Calculated properties

crystal  space group  system  lab value  functional  mean atomic volume [Å³ per atom]
AsF4  P1  at a pressure of 3 GPa  -  vdW-DF-C09  12
double perovskite Sr2AlNbO6  -  -  -  PET-MAD-S 1.6 (machine-learned potential)  12
CuGa2AsS2  I-4m2  ε_[100] = -2%, uniaxial  -  hybrid DFT (HSE06)  20
PdNiB2  Pmn21  -  -  r2SCAN+rVV10  9
ZnPb4Se2Te3  I-4m2  -  -  DFT (PBEsol)  39
MnZn3Te4  P-42m  -0.8% (110) biaxial strain  -  hybrid DFT (HSE06)  30
Ge7Si3C4  R3m  -  -  DFT (r2SCAN)  16
Fe3Ge  Fm-3m  ε_[111] = -1.2%, uniaxial  unstrained Fe3Ge (P63/mmc): volume 12.21 Å³/atom (diffraction)  optB88-vdW  12